Compound  Space group  System  Theory  Remark  Result  experiment
LaZn2Si2  #44  -  r2SCAN  -  density of states within about 0.2 eV of the Fermi energy 0.245 states/eV per atom  -
ordered Zr0.5Ti0.5Si  #47  at 12 GPa  optB88-vdW  -  density of states within about 0.2 eV of the Fermi energy 0.470 states/eV per atom; average electron speed at the Fermi level 5.088 10⁵ m/s  -
NbP  #187  -  LDA  -  density of states within about 0.2 eV of the Fermi energy 0.320 states/eV per atom; average electron speed at the Fermi level 3.027 10⁵ m/s  -
FeCoB2  #11  +2.4% biaxial strain in the (010) plane  PBEsol  doubtful: the average over energy may be far from the value at the Fermi level itself, and can even change the other way  density of states within about 0.2 eV of the Fermi energy 0.508 states/eV per atom  -
2H-BaCoO3  P63/mmc  +1% biaxial strain in the (0001) plane  PBE+rVV10L  -  density of states within about 0.2 eV of the Fermi energy 0.475 states/eV per atom; spin polarization around the Fermi energy -96.28 %; largest atomic spin magnetic moment 0.774 μ_B  unstrained BaCoO3 (hexagonal, chains of face-sharing CoO6 octahedra, P63/mmc): ordered moment 0.53 μB (for Co, neutron powder diffraction)
NaAuH2O2  #6  at 12 GPa  SCAN  doubtful: the cell's symmetry or starting geometry may have kept it from a lower structure  density of states within about 0.2 eV of the Fermi energy 0.082 states/eV per atom  -
AlCu  #166  -3% biaxial strain in the (0001) plane, other dimensions held  PBEsol  -  density of states within about 0.2 eV of the Fermi energy 0.316 states/eV per atom; average electron speed at the Fermi level 8.689 10⁵ m/s; average in-plane normal stress (+ tensile, − compressive) -9.796 GPa  -
Pt2InAs  #31  -  TPSS  -  density of states within about 0.2 eV of the Fermi energy 0.284 states/eV per atom  -
HfTiCSi  #31  +2.4% biaxial strain in the (001) plane  SCAN  -  density of states within about 0.2 eV of the Fermi energy 0.442 states/eV per atom; E_strain 15.66 meV atom⁻¹; average in-plane normal stress (+ tensile, − compressive) 6.911 GPa  -
Ru  -  -  PBE  -  density of states within about 0.2 eV of the Fermi energy 0.777 states/eV per atom; average electron speed at the Fermi level 7.062 10⁵ m/s  -
A15 Zr3Au  Pm-3n  -2% biaxial strain in the (110) plane  PBE  -  density of states within about 0.2 eV of the Fermi energy 1.068 states/eV per atom; E_strain 10.15 meV atom⁻¹; average in-plane normal stress (+ tensile, − compressive) -4.105 GPa  -
ordered Hf0.5Zr0.5N  #129  -  PBEsol  -  density of states within about 0.2 eV of the Fermi energy 0.299 states/eV per atom  -
B2 AuTi  #221  -  PBEsol  -  density of states within about 0.2 eV of the Fermi energy 1.379 states/eV per atom; average electron speed at the Fermi level 2.698 10⁵ m/s; spin polarization around the Fermi energy 24.12 %; largest atomic spin magnetic moment 0.458 μ_B  AuTi (orthorhombic Pmma): ordered moment 0.15 μB (for Ti, neutron diffraction)
Ba2PbSnO6  P4/mmm  -  PBE  doubtful  density of states within about 0.2 eV of the Fermi energy 0.046 states/eV per atom  -
PdPt3GeSi3  #6  on the lattice of PdNi3GeSi3  rev-vdW-DF2  -  density of states within about 0.2 eV of the Fermi energy 0.220 states/eV per atom  -
YBr  #164  -  LDA  -  density of states within about 0.2 eV of the Fermi energy 1.380 states/eV per atom; average electron speed at the Fermi level 2.024 10⁵ m/s  -
Ti2IrCu  P4/mmm  -  optB86b-vdW  -  density of states within about 0.2 eV of the Fermi energy 0.907 states/eV per atom; average electron speed at the Fermi level 2.081 10⁵ m/s  -
PtSnO2  #166  on the lattice of PtCoO2  r2SCAN  -  density of states within about 0.2 eV of the Fermi energy 0.313 states/eV per atom; average electron speed at the Fermi level 5.351 10⁵ m/s  -
rock-salt PtH  -  -  PBEsol  -  density of states within about 0.2 eV of the Fermi energy 0.264 states/eV per atom; average electron speed at the Fermi level 7.317 10⁵ m/s  -
La2CoO4  #139  +1% biaxial strain in the (001) plane  PBEsol  -  density of states within about 0.2 eV of the Fermi energy 0.401 states/eV per atom; spin polarization around the Fermi energy -64.24 %; largest atomic spin magnetic moment 1.507 μ_B; E_strain 1.852 meV atom⁻¹; average in-plane normal stress (+ tensile, − compressive) 2.505 GPa  unstrained La2CoO4 (phase not stated): ordered moment 2.9 μB (single crystal, for Co, same in both magnetic phases, not corrected for zero-point reduction, neutron diffraction)
WHfO4  Cmmm  -  r²SCAN+rVV10  -  density of states within about 0.2 eV of the Fermi energy 0.754 states/eV per atom  -
LaTi2BiO6  #155  -0.8% biaxial strain in the (0001) plane  LDA  -  density of states within about 0.2 eV of the Fermi energy 0.454 states/eV per atom  -
VTiC2  #187  -  LDA (VWN)  -  density of states within about 0.2 eV of the Fermi energy 0.352 states/eV per atom; average electron speed at the Fermi level 4.248 10⁵ m/s  -
Co2PtNiSi4  #6  -3% biaxial strain in the (001) plane  WC  -  density of states within about 0.2 eV of the Fermi energy 0.254 states/eV per atom  -